First-principles data

Task: estimate the PBEsol result for Ga4P2AsSb (space group Pmm2) (remark: doubtful: it includes the strain energy of another functional's geometry).
Answer: E_f -0.26 eV atom⁻¹

Q: What does GFN1-xTB (tight binding) give for RuCo₄Si₁₀ (space group C2/m) (under 4 GPa pressure)?
A: The average volume per atom is 13.9 Å^3/atom.

Task: estimate the optB88-vdW result for TaN (space group P6₃mc).
Answer: average volume per atom 13.1 Å^3/atom
Experimentally, TaN (P6/mmm) has a volume of 11.28 Å³/atom (diffraction).

Task: estimate the rev-vdW-DF2 result for SnPbI₄ (space group P2/m) (remark: doubtful).
Answer: hole effective mass (harmonic mean over directions) 0.803 mₑ

Q: What does MACE-MPA-0 (machine-learned potential) give for Ba₂SiMnS₆ (space group P3̄m1) (remark: without LO-TO splitting)?
A: The highest-frequency Γ mode without LO–TO splitting is 358 cm⁻¹.

Task: estimate the PBE result for MgCu₂O₃ (space group Pmmn) (biaxial ε∥ = -3%, (001) plane).
Answer: density of states N(E) averaged over approximately EF ± 0.4 eV 0.345 states/eV per atom

Q: What does HSE06@PBE give for In₃AlO₆ (space group R3)?
A: The calculated direct gap Eg,dir is 3.445 eV.

Q: What does AM05 give for MgZnO₂ (space group Pmn2₁) (biaxial ε∥ = -0.8%, (001) plane)?
A: The average volume per atom is 11.9 Å^3/atom.